Simulation summary

formula; space group; system; functional; remark; result; experiment
YAlO3 (yttrium monoaluminate); Imma, #74; -2% axial strain in the [100] direction; HSE06; -; calculated lowest direct band-gap energy E_dir 6.017 eV; -
kesterite CZGeS; -; (110)-plane biaxial strain: -1.5%; PBE0-1/3; -; calculated lowest direct band-gap energy E_dir 3.442 eV; unstrained Cu2ZnGeS4 (I-4): band gap 2.11 eV (10 K, optical transmission)
Mg2Pb3S5; R-3m, #166; -2% axial strain in the [1-100] direction; HSE06; -; "calculated lowest direct band-gap energy E_dir 1.414 eV; energy relative to the unstrained structure 2.072 meV atom⁻¹; tension-positive uniaxial stress -1.454 GPa"; -
ordered Cd0.6Zn0.4S0.8Se0.2; R3m, #160; -1% axial strain in the [11-20] direction; r²SCAN+D3(BJ)-ATM; -; calculated lowest direct band-gap energy E_dir 1.213 eV; -
AgCaKSSe; P-1, #2; -; HSE06; -; calculated lowest direct band-gap energy E_dir 3.567 eV; -
tetragonal silver gallium disulfide; -; -; HSE06; -; calculated lowest direct band-gap energy E_dir 2.271 eV; band gap 2.55 eV (chalcopyrite)
BrCa2H3; P-3m1, #164; -; r²SCAN; doubtful: two programs disagree under PBEsol; calculated lowest direct band-gap energy E_dir 2.546 eV; -
ordered CdS0.25Se0.75; Pm, #6; (001)-plane biaxial strain: -1.6%; r²SCANh; -; calculated lowest direct band-gap energy E_dir 1.711 eV; -